First-principles data

| formula | space group | functional | result | experimental value |
|---|---|---|---|---|
| rhombohedral Li4SnSb2 | R-3m | r2SCAN | energy spacing of the two uppermost valence bands 0.44 eV | - |
| orthorhombic CaLa2Sn5 | Cmcm | r2SCAN | unscreened Drude ħω_p 2.27 eV; lowest-energy plasmon 13.01 eV; LSPR quality factor −ε′/ε″ (λ = 633 nm) 0.12; solar absorptance of an opaque sample 41 %; visible transmittance T_vis at a film thickness of 10 nm 20 %; hyperbolic window width 0.00 eV | - |
| triclinic ScSeS | P-1 | r2SCAN | elastic constant C44 26.1 GPa; elastic constant C55 31.0 GPa; elastic constant C66 37.0 GPa; elastic constant C14 -6.8 GPa; elastic constant C15 6.1 GPa; elastic constant C16 -1.9 GPa | - |
| trigonal PbMgHgF6 | P-31c | r2SCAN | energy spacing of the two uppermost valence bands 0.35 eV | - |
| HgBr | I4/mmm | r²SCAN+rVV10 | basal-plane hole effective mass 0.62 m_e; hole mass parallel to the c-axis 4.7 m_e | - |
| cubic lithium hydride | Fm-3m | r2SCAN | shear modulus G 44.5 GPa; Young's modulus (Y) 94.7 GPa; Poisson's ratio σ 0.07; D_calc 0.82 g cm⁻³; bulk modulus of elasticity 36.3 GPa; elastic anisotropy (universal index) 0.17 | shear modulus 35 GPa (polycrystal, 298 K, 7Li isotope, ultrasound), Young's modulus 77.6 GPa (polycrystal, 298 K, 7Li isotope, ultrasound), Poisson's ratio 0.086 (polycrystal, 298 K, 6Li isotope, ultrasound), density 0.77 g/cm³ (293 K, approximate), bulk modulus 32.35 GPa (from measured elastic constants) |
| Li2PuSn3Se6 | C2/m | r²SCAN+rVV10 | E_f -0.96 eV per atom | - |
| orthorhombic Co4Ir3 | Immm | r2SCAN | largest spin magnetic moment in an atom-centered sphere 2.06 μ_B | - |
| monoclinic Sc2Se2S | C2/m | r²SCAN shifted to the HSE06 gap | long-wavelength refractive index 2.76; optical permittivity ε_opt 7.61; n at 589 nm 3.17; Δn(λ → ∞) 0.070; birefringence at a wavelength of 589 nm 0.158; photon energy at which the direct absorption coefficient reaches 1 μm⁻¹ 2.33 eV | - |
| Ca2CuZn3Ge4 | P-4m2 | r2SCAN | D_calc 5.62 g cm⁻³ | - |
| Ca4PtAg3 | Pm | r2SCAN | calculated band gap with SOC 0.00 eV | - |
| hexagonal TlVCl3 | P63/mmc | r²SCAN+U+rVV10 | ⟨V_Bader⟩(Tl) 30.7 Å^3; ⟨V_Bader⟩(V) 10.7 Å^3; ⟨V_Bader⟩(Cl) 26.8 Å^3 | - |
| WPtAu | P4/nmm | r2SCAN | absorption cross section per unit volume of a small sphere in water from 400 to 700 nm 13 μm²/μm³; absorption cross section per unit volume of a small sphere in water from 700 to 1350 nm 3.3 μm²/μm³ | - |
| tetragonal ScAg4 | I4/m | r2SCAN | bulk modulus B 103 GPa | - |
| Ca2Ir4ZnGa3 | P-4m2 | r2SCAN | ⟨V_Bader⟩(Ca) 13.2 Å^3; ⟨V_Bader⟩(Ir) 24.8 Å^3; ⟨V_Bader⟩(Zn) 13.5 Å^3; ⟨V_Bader⟩(Ga) 13.8 Å^3 | - |
| trigonal KCaMnBr6 | P-31c | r²SCAN+U+rVV10 | maximum ρλ over the transport axes 247 ×10⁻¹⁶ Ω m²; degree of spin polarization of the current 100 % | - |